DFT results

Ir₂Nb₂SiGe (P6̄m2) by LDA → formation energy from the elements -0.67 eV atom⁻¹
Pd₈PtBa₃ (R3̄m) by PET-OMat-S (machine-learned potential) → formation energy from the elements -0.48 eV atom⁻¹
ordered Hf₀.₅Ti₀.₅Ag (Pmm2), superlattice with a 3 + 3 repeat by r2SCAN → formation energy from the elements -0.07 eV atom⁻¹
GaHg₂CuSe₂S₂ (Fmm2), superlattice with a 1 + 1 repeat by SevenNet-0 (machine-learned potential) → formation energy from the elements -0.34 eV atom⁻¹
Fe₂MnGe (P4/mmm) by PBEsol → formation energy from the elements -0.14 eV atom⁻¹
GaAlZn₂Y (P4/nmm), superlattice with a 1 + 1 repeat by PET-MAD-S 1.6 (machine-learned potential) → formation energy from the elements -0.51 eV atom⁻¹
RhRuMoW (P4mm), superlattice with a 1 + 1 repeat by TM (remark: doubtful: it includes the strain energy of another functional's geometry) → formation energy from the elements -0.05 eV atom⁻¹
NbAs (niobium arsenide) (I4₁md) by HSE06 → formation energy from the elements -0.87 eV atom⁻¹
tetragonal yttrium dicarbide by PET-OMat-S (machine-learned potential) → formation energy from the elements -0.29 eV atom⁻¹ [measured: formation enthalpy = -0.3386 eV/atom (High-temperature mass spectrometry of De Maria et al.)]
AlZr₂HfN (Cmcm) by vdW-DF3-opt2 (remark: doubtful: it includes the strain energy of another functional's geometry) → formation energy from the elements -1.08 eV atom⁻¹
AuWZr₂ (P4/mmm) by rev-vdW-DF2 → formation energy from the elements -0.28 eV atom⁻¹
NaLiPbGeBr6 (R3) by rSCAN (remark: doubtful: it includes the strain energy of another functional's geometry) → formation energy from the elements -1.28 eV atom⁻¹
CoZn₃ (I4/mmm) by vdW-DF-cx (remark: doubtful: it includes the strain energy of another functional's geometry) → formation energy from the elements -0.13 eV atom⁻¹
MoAsP (Pmc2₁), superlattice with a 1 + 1 repeat by r2SCAN+D3(BJ) → formation energy from the elements -0.41 eV atom⁻¹
SnSiO4 (I41/a) by MACE-MPA-0+D3(BJ) (machine-learned potential) → formation energy from the elements -2.32 eV atom⁻¹
RbCsC₂N₂ (Pc), superlattice with a 2 + 2 repeat by HSE06 → formation energy from the elements -0.28 eV atom⁻¹
Zn₂FeMnZr₄ (Pmma), superlattice with a 2 + 2 repeat by PBEsol → formation energy from the elements -0.23 eV atom⁻¹
AgAlO2 (P63/mmc) by OFR2 → formation energy from the elements -2.05 eV atom⁻¹
RuPdBaSiGe (C222), superlattice with a 2 + 2 repeat by LDA → formation energy from the elements -0.65 eV atom⁻¹
Hf₂YC₃ (P3̄m1) by r2SCAN → formation energy from the elements -0.84 eV atom⁻¹
LuCsTe₂ (R3̄m) by PBEsol → formation energy from the elements -1.32 eV atom⁻¹
Ge₂InGaBi₂Se₂ (P3m1), superlattice with a 2 + 2 repeat by r2SCAN+D3(BJ) → formation energy from the elements -0.22 eV atom⁻¹
AgRuW₂ (P4/mmm) by PBEsol → formation energy from the elements 0.40 eV atom⁻¹
EuCuSeF (P4/nmm) by r2SCAN (remark: doubtful: it includes the strain energy of another functional's geometry) → formation energy from the elements -2.21 eV atom⁻¹